{"formula": "In4TeSe2S", "sg": "No. 8", "xc": "DFT-r2SCAN", "lattice constant a [Å]": 11.64, "b-axis length [Å]": 6.870, "cell parameter along the c axis [Å]": 8.237, "density [g/cm3]": 5.536, "mean nearest-neighbor separation [Å]": 2.768, "lattice parameter β (conventional cell) [degrees]": 135.0}
{"formula": "FeMnPtNi", "sg": "No. 47", "case": "under biaxial strain of +3% in the (001) plane, other dimensions fixed", "xc": "DFT-PBEsol", "remark": "doubtful", "E_strained − E_unstrained [meV/atom]": 26.64}
{"formula": "zinc-blende ZnS", "xc": "PBE+D3(BJ)", "atomic volume [Å^3/atom]": 19.8, "expt.": "volume = 19.78 Å³/atom (diffraction)"}
{"formula": "Hf3Nb3Al2C4", "sg": "No. 164", "case": "+0.75% uniaxial strain parallel to [0001]", "xc": "PET-MAD-S 1.6 (machine-learned potential)", "E_strained − E_unstrained [meV/atom]": 0.447, "stress along the uniaxial loading direction (positive for tension) [GPa]": 1.097}
{"formula": "Cd2Zn4S3Te3", "sg": "No. 8", "case": "biaxially strained by +1% in the (001) plane", "xc": "DFT-r2SCAN", "electron band mass [mₑ]": 0.14}
{"formula": "CaI2", "case": "sheet", "xc": "MACE-MPA-0 (machine-learned potential)", "enthalpy of formation [eV/atom]": -1.81}
{"formula": "zinc-blende ZnO", "case": "biaxially strained by +1% in the (111) plane", "xc": "PBEsol+D3(BJ)", "lowest zone-center optical phonon frequency (negative if imaginary) [cm⁻¹]": 415.1}
{"formula": "TaNbO5", "sg": "No. 26", "case": "biaxially strained by +1.5% in the (010) plane", "xc": "DFT-r2SCAN", "calculated smallest direct gap [eV]": 3.094}
{"formula": "ferroelectric orthorhombic HfO2", "case": "biaxially strained by +2% in the (001) plane", "xc": "DFT-PBEsol", "lattice constant a [Å]": 5.309, "b-axis length [Å]": 5.098, "cell parameter along the c axis [Å]": 4.961, "density [g/cm3]": 10.41, "mean nearest-neighbor separation [Å]": 2.067, "distance from hafnium to the closest atom in its first coordination shell [Å]": 2.043, "expt.": "unstrained HfO2 (phase not stated): density = 10.2 g/cm³"}
{"formula": "CdBe3Te4", "sg": "Cm", "xc": "DFT-PBEsol", "remark": "without LO-TO splitting", "highest optical phonon frequency at Γ [cm⁻¹]": 485}
{"formula": "In2GaAl3N6", "sg": "No. 8", "xc": "DFT-PBEsol", "electron band mass [mₑ]": 0.19}
{"formula": "In3Se2S", "sg": "No. 8", "case": "biaxially strained by -3% in the (001) plane", "xc": "SevenNet-0+D3(BJ) (machine-learned potential)", "E_strained − E_unstrained [meV/atom]": 16.26, "mean in-plane stress (negative in compression) [GPa]": -3.230}
{"formula": "RbFeVF6", "sg": "Imma", "xc": "DFT-r2SCAN", "calculated E_CBM − E_VBM over the mesh k-points only (may exceed the true E_g, taken as 0 if below 0.1 eV) [eV]": 0.13}
{"formula": "Ag9InSnBi", "sg": "No. 156", "xc": "PET-OMAD-S (machine-learned potential)", "atomic volume [Å^3/atom]": 18.5}
{"formula": "B2NP", "sg": "No. 156", "xc": "DFT-PBE", "calculated smallest direct gap [eV]": 0.941}
{"formula": "Al2CoCu", "sg": "P4/mmm", "case": "+2.4% uniaxial strain along [110]", "xc": "MACE-MPA-0 (machine-learned potential)", "atomic volume [Å^3/atom]": 12.4}
{"formula": "Fe2Co3Pt", "sg": "Cmmm", "xc": "PET-OMat-S (machine-learned potential)", "remark": "without LO-TO splitting", "highest optical phonon frequency at Γ [cm⁻¹]": 273}
{"formula": "Pb2GeS3", "sg": "No. 164", "xc": "DFT-PBE", "enthalpy of formation [eV/atom]": -0.42}
{"formula": "Ga2AlAs3", "sg": "Imm2", "case": "-2% biaxial strain in the (001) plane", "xc": "PBE0@PBE", "calculated bandgap energy [eV]": 2.44}
{"formula": "ZrSiTe", "sg": "No. 129", "xc": "optB88-vdW", "K_0 [GPa]": 50, "expt.": "bulk modulus = 40.9 GPa (single crystal, high-pressure single-crystal X-ray diffraction)"}
{"formula": "WP2", "sg": "No. 12", "case": "+3% uniaxial strain parallel to [001]", "xc": "PET-OMAD-S (machine-learned potential)", "atomic volume [Å^3/atom]": 14.6, "expt.": "unstrained WP2 (C2/m): volume = 14.60 Å³/atom (diffraction)"}
{"formula": "Ba3Ti2ZrO9", "sg": "No. 38", "xc": "DFT-PBE", "atomic volume [Å^3/atom]": 13.8}
{"formula": "TiMoSi2", "sg": "No. 26", "case": "biaxially strained by +1.5% in the (100) plane", "xc": "optB88-vdW", "electronic density of states near the Fermi level (within about 0.2 eV) [states/eV per atom]": 0.839}
{"formula": "ZrTaC2", "sg": "No. 25", "case": "under biaxial strain of +1% in the (010) plane, other dimensions fixed", "xc": "DFT-PBE", "mean nearest-neighbor separation [Å]": 2.295, "distance from tantalum to the closest atom in its first coordination shell [Å]": 2.249, "distance from Ta to its farthest first-shell neighbor [Å]": 2.302}